According to r2SCAN, Mg₂Cd₂ZnHgTe₆ in C2 (+0.5% biaxial strain in the (100) plane) has a me* of 0.12 m₀.

At the HSE06 level, Na4SiO4 in P-1 (-3% uniaxial strain along [010]) shows a theoretical lowest direct band-gap energy E_dir of 4.947 eV.

At the MACE-MPA-0 (machine-learned potential) level, rock salt rubidium hydride (-1% biaxial strain in the (001) plane) shows an E(ε) − E(0) of 0.667 meV per atom and a mean biaxial stress (tension positive) of -0.413 GPa.

At the PET-OMat-S (machine-learned potential) level, TaVRh2 in P4/mmm shows a Voigt–Reuss–Hill shear modulus of 88.94 GPa, a VRH-averaged elastic modulus E of 235.3 GPa, a c11 of 365.2 GPa, a c12 of 119.6 GPa, a c13 of 172.9 GPa and a c33 of 334.4 GPa.

At the PBE level, Si9Ge3N16 in P1 (-1.5% biaxial strain in the (100) plane) shows a lowest zone-centre optic mode frequency (negative when imaginary) of 149.4 cm⁻¹, an average electronic part of the relative permittivity of 4.481 and a n_avg (long-wavelength limit, mean over directions) of 2.117.

According to HSE06, a 2D sheet of MgZnAsCl (-0.5% biaxial strain in its plane) has a theoretical band gap of 1.49 eV.

According to LDA, TiNbCo₄ intermetallic in F-43m (remark: doubtful) has a largest local spin magnetic moment μ_spin of 0.000 μ_B.

At the PBEsol level, MnInAl in Fmmm (-1.6% biaxial strain in the (010) plane) shows a longest In–neighbour distance in the first coordination sphere of 3.181 Å and a (010) out-of-plane strain of 0.494 %.

According to PBE0@PBE, wurtzite lithium fluoride (-2% biaxial strain in the (11-20) plane) has a theoretical lowest direct band-gap energy E_dir of 10.68 eV. In experiments on unstrained LiF (Fm-3m), the band gap is 14.2 eV (single crystal, direct).

According to HSE06@PBE, RbAu in Pm-3m (+0.75% biaxial strain in the (001) plane) has a theoretical band gap of 0.50 eV.

At the r2SCAN+rVV10 level, titanium monoantimonide in P6₃/mmc shows a DOS within ~0.2 eV of EF of 0.668 states/eV per atom.

At the PBEsol level, Ta₅C₆ (tantalum carbide) in P6₃/mcm shows a cell volume per atom of 11.7 Å³ per atom.

According to r2SCAN, ScAs₂S₄I in P4/mmm has a density of 3.417 g/cm³, a nearest-neighbor distance averaged over all atoms of 2.528 Å, a unit cell dimension a of 4.554 Å, a c-axis lattice parameter of 10.54 Å and an average distance from the As site to its 4 nearest neighbors of 2.439 Å.

At the r2SCAN level, Zr₃VO₈ (zirconium vanadium oxide) in Pm-3m (at 8 GPa) shows a cell volume per atom of 10.2 Å³ per atom.

According to non-SCC DFTB (tight binding), β-quartz silica (+2% uniaxial strain along [0001]) has a cell volume per atom of 13.0 Å³ per atom. In the lab, unstrained SiO2 (P6222) shows a volume of 13.23 Å³/atom (diffraction).

According to RPBE, niobium arsenide in I4₁md has a B0 of 154 GPa. In experiments on it, the bulk modulus is 179.6 GPa (tetragonal, powder, 300 K, high-pressure XRD).